{"formula": "inverse perovskite Yb3SnO", "xc": "MACE-MPA-0 (machine-learned potential)", "formation energy [eV/atom]": -1.84}
{"formula": "PtNiSi2", "sg": "Pmc21", "case": "-2.4% biaxial strain in the (100) plane, other dimensions held", "xc": "PBE", "average nearest-neighbor distance [Å]": 2.305, "shortest bond length from Pt to its first coordination sphere [Å]": 2.378, "maximum first-shell bond length around platinum [Å]": 2.760}
{"formula": "AgCu3O2", "sg": "R-3m", "xc": "PBEsol", "remark": "doubtful", "ε_s": 11.2}
{"formula": "Sr2SnPbO6", "sg": "Pmm2", "xc": "SevenNet-0 (machine-learned potential)", "lowest zone-center optical phonon frequency (negative if imaginary) [1/cm]": -50.30}
{"formula": "CdGa4As4S", "sg": "R3m", "xc": "r2SCAN", "theoretical direct band gap [eV]": 0.855}
{"formula": "In2AsSb", "sg": "R3m", "xc": "PBE0", "theoretical direct band gap [eV]": 0.269, "lab value": "InAs0.50Sb0.50 (alloy, zinc blende, F-43m): band gap 0.11 eV (film, 5 K, magneto-infrared transmission)"}
{"formula": "half-Heusler MnPdSb", "sg": "F-43m", "xc": "r2SCAN", "V/N [Å^3/atom]": 19.9, "lab value": "volume 20.16 Å³/atom (diffraction)"}
{"formula": "In4Se3S", "sg": "P3m1", "xc": "PBE0", "theoretical energy band gap [eV]": 1.77}
{"formula": "Nb5N6", "sg": "P63/mcm", "case": "-0.5% biaxial strain in the (10-10) plane", "xc": "PBE", "unit-cell parameter c [Å]": 10.35, "volumetric mass density [g/cm³]": 7.457, "average nearest-neighbor distance [Å]": 2.148, "shortest bond length from N to its first coordination sphere [Å]": 2.136, "maximum first-shell bond length around nitrogen [Å]": 2.199, "lattice strain Δd/d_0 of the (10-10) planes [%]": 0.336, "lab value": "unstrained Nb5N6 (P63/mcm): a = 5.193, c = 10.38 Å (diffraction)"}
{"formula": "HfTaC2", "sg": "P2/m", "case": "+1.2% uniaxial strain along [100]", "xc": "PBE", "V/N [Å^3/atom]": 11.9}
{"formula": "Fe3CoNi8", "sg": "Pmmm", "xc": "MEAM (force field)", "bulk modulus [GPa]": 189}
{"formula": "MnCo3", "sg": "R-3m", "xc": "PBE", "density of states within about 0.2 eV of the Fermi energy [states/eV per atom]": 1.096, "Fermi velocity averaged over the Fermi surface [10⁵ m/s]": 2.929, "spin polarization near the Fermi level [%]": -43.27, "maximum atom-resolved spin moment [μB]": 2.720, "lab value": "Co0.75Mn0.25 (alloy, Fm-3m): ordered moment 0.6 μB (for Co, average moment)"}
{"formula": "PbSi5Ge4C2", "sg": "Cm", "case": "+1.5% biaxial strain in the (001) plane", "xc": "r2SCAN", "density of states within about 0.4 eV of the Fermi energy [states/eV per atom]": 0.091, "ΔE vs. the undeformed cell [meV atom⁻¹]": 5.280, "average in-plane stress (tensile positive) [GPa]": 3.016}
{"formula": "trigonal Te", "sg": "P3121", "case": "+1.5% shear strain between [1-100] and [0001]", "xc": "PET-OMAD-S+D3(BJ) (machine-learned potential)", "remark": "doubtful: it relaxed to a cell whose proportions differ from the given one's by over 8%; without LO-TO splitting", "highest-frequency Γ mode without LO–TO splitting [1/cm]": 108, "lab value": "unstrained Te (crystalline tellurium, P3121): highest zone-centre phonon 142 cm⁻¹ (Raman scattering)"}
{"formula": "SiGe", "sg": "Pm", "case": "+1% biaxial strain in the (001) plane", "xc": "PBE", "ΔE vs. the undeformed cell [meV atom⁻¹]": 2.485, "average in-plane stress (tensile positive) [GPa]": 1.794}
{"formula": "La2PbTiO6", "sg": "R-3", "xc": "PBE", "hole eff. mass (directional harmonic avg.) [m_e]": 0.881}
{"formula": "ScZrGa2", "sg": "Pmmm", "xc": "SCAN", "density of states within about 0.2 eV of the Fermi energy [states/eV per atom]": 0.756, "Fermi velocity averaged over the Fermi surface [10⁵ m/s]": 3.691}
{"formula": "La2ScLuO6", "sg": "Pm", "xc": "PBE", "conduction-band effective mass [m_e]": 3.62}
{"formula": "WMoTe4", "case": "sheet, +0.8% biaxial strain in its plane", "xc": "PBE", "hole eff. mass (directional harmonic avg.) [m_e]": 0.508, "ΔE vs. the undeformed cell [meV atom⁻¹]": 1.472, "average in-plane stress (tensile positive) [N/m]": 0.806}
{"formula": "Ba2ZrTiO6", "sg": "P4/mmm", "case": "at 16 GPa", "xc": "PET-OMat-S+D3(BJ) (machine-learned potential)", "V/N [Å^3/atom]": 12.8}
{"formula": "Co3NiSi4", "sg": "R3", "xc": "GFN1-xTB (tight binding)", "V/N [Å^3/atom]": 11.7}
{"formula": "Na6NiB4O10", "sg": "P-1", "xc": "r2SCAN", "magnetization M [μB per atom]": 0.10}
{"formula": "Ga2SeS", "sg": "P3m1", "case": "-1% uniaxial strain along [1-100]", "xc": "PBE+D3(BJ)", "mean transverse strain ε_trans [%]": 0.244}
{"formula": "rock-salt InP", "sg": "Fm-3m", "xc": "PBE", "remark": "doubtful: it includes the strain energy of another functional's geometry", "energy relative to zinc blende [meV atom⁻¹]": 240.8}
{"formula": "WMoSe4", "case": "sheet, -1.6% biaxial strain in its plane", "xc": "PET-OMat-S (machine-learned potential)", "ΔE vs. the undeformed cell [meV atom⁻¹]": 6.727, "average in-plane stress (tensile positive) [N/m]": -2.177}
{"formula": "LiIn2H6", "sg": "P321", "xc": "PET-OMat-S (machine-learned potential)", "lowest zone-center optical phonon frequency (negative if imaginary) [1/cm]": -133.8}
{"formula": "Fe7Co5Ni2", "sg": "P2/m", "xc": "r2SCAN", "remark": "doubtful: it includes the strain energy of another functional's geometry", "formation energy [eV/atom]": -0.14}
{"formula": "ZrHfGeN", "sg": "R3m", "case": "+1.5% uniaxial strain along [0001]", "xc": "PBEsol", "V/N [Å^3/atom]": 15.4}
{"formula": "cadmium sulfide", "sg": "P63/mmc", "xc": "PBE+D3", "total energy per atom referenced to the wurtzite (B4) structure [meV atom⁻¹]": 149.9}
{"formula": "CuSn3O4", "sg": "P4/mmm", "xc": "PBE", "density of states within about 0.2 eV of the Fermi energy [states/eV per atom]": 0.328, "spin polarization near the Fermi level [%]": -29.79, "maximum atom-resolved spin moment [μB]": 0.403}
{"formula": "Hg4Se3Te", "sg": "Pmm2", "xc": "r2SCAN", "lowest zone-center optical phonon frequency (negative if imaginary) [1/cm]": 14.16}
{"formula": "Sr2ZrNbO6", "sg": "P4/mmm", "case": "at 9 GPa", "xc": "r2SCAN", "V/N [Å^3/atom]": 13.1}